In2Te5(I) (space group Cc) by rVV10 → calculated band-gap energy 0.6 eV
MgSe (space group P4₂/mnm), +0.8% biaxial strain parallel to (100) by M06 → calculated band-gap energy 4.4 eV; vs experiment: unstrained MgSe (zincblende, F-43m): band gap = 4.0 eV
MnFeAl2 (space group P4/mmm) by r²SCAN+SOC → net magnetic moment μ 0.7 Bohr magnetons per atom; vs experiment: MnFeAl2 (alloy, Pm-3m): saturation moment per atom = 0.44 μB (2 K, SQUID)
Sc2GeS (space group P63/mmc) by DFT (LDA) → DOS within ~0.2 eV of EF 0.470 states/eV per atom